BaIPSr(112̄0) (R3m, rhombohedral), 6.9-Å-thick slab; DFT (PBEsol); electron affinity 2.34 eV
LaScAl2O6 (Imm2), (100) surface, 8.0 Å film; DFT (r2SCAN); electron affinity 2.81 eV
AlCdInO₄(112̄0) (R3m, rhombohedral), 6.7-Å-thick slab; PBEsol+D3(BJ); electron affinity 4.84 eV
3C-aluminum nitride(110), 9.3-Å-thick slab; DFT (PBE); electron affinity 3.07 eV; vs lab value: AlN (phase not stated): electron affinity = 1.9 eV (clean surface, approximate)
S₃SeW₂ (Cm, monoclinic), sheet, thickness 1 layer; DFT (PBEsol) (remark: doubtful); electron affinity 3.79 eV
Ge₂O₆Ti(001) (C2, monoclinic), 17.3-Å-thick slab; DFT (PBEsol); electron affinity 4.70 eV
c-boron arsenide(110), 11.8-Å-thick slab; r2SCAN+D3(BJ); electron affinity 4.90 eV
zinc germanium nitride(112̄0) (R3m, rhombohedral), 4.8-Å-thick slab; DFT (PBEsol); electron affinity 5.12 eV
GeSiO4 (Pc), (010) surface, 14.1 Å film; PBE0@PBE; electron affinity 4.13 eV
Ge₃H, sheet, bromine replacing the outermost hydrogen; DFT (LDA); electron affinity 5.35 eV
As₃Ga₂In(010) (Cmc2₁, orthorhombic), 10.6-Å-thick slab; DFT (r2SCAN); electron affinity 3.95 eV
AlGa₃In₄Se₄Te₄, sheet; WC (remark: doubtful); electron affinity 4.51 eV
Al₂As₅In₃(112̄0) (R3m, rhombohedral), 6.3-Å-thick slab; DFT (PBEsol); electron affinity 4.77 eV
HZO(010) (Pmmn, orthorhombic), 5.4-Å-thick slab; DFT (PBEsol); electron affinity 2.19 eV
monoclinic GaInO₃(100) (C2/m, monoclinic), 19.1-Å-thick slab; DFT (PBEsol); electron affinity 4.99 eV
tetragonal hafnium oxide(100), 8.8-Å-thick slab; DFT (r2SCAN); electron affinity 1.58 eV; vs lab value: HfO2 (phase not stated): electron affinity = 2.5 eV
cubic scandium nitride(001), 4.5-Å-thick slab; DFT (PBEsol); electron affinity 3.01 eV
theta-alumina(100), 11.4-Å-thick slab; HSE06@PBE; electron affinity 1.88 eV; vs lab value: Al2O3 (phase not stated): electron affinity = 1.92 eV
AgLaO₂(112̄0) (R3̄m, rhombohedral), 5.7-Å-thick slab; DFT (PBEsol); electron affinity 1.69 eV
rock-salt magnesium selenide(001), 13.6-Å-thick slab; DFT (r2SCAN); electron affinity 3.09 eV
NbP₂Ta(010) (Pc, monoclinic), 14.1-Å-thick slab; DFT (r2SCAN); electron affinity 3.94 eV
orthorhombic germanium monosulfide, sheet, 2-layer-thick film; DFT (LDA); electron affinity 3.78 eV; vs lab value: GeS (Pnma): electron affinity = 4.11 eV (photoemission ionisation energy minus band gap)
orthorhombic tridymite (SiO2) (C2221), (110) surface, 13.1 Å film; HSE06@PBE; electron affinity 4.44 eV; vs lab value: SiO2 (amorphous): electron affinity = 0.9 eV (298 K)
As₂MgSn, (11-20) film, slab thickness of about 9 Å, indexed in the ordered cell, As atoms nearest the surface replaced with Bi; hybrid DFT (HSE06); electron affinity 4.28 eV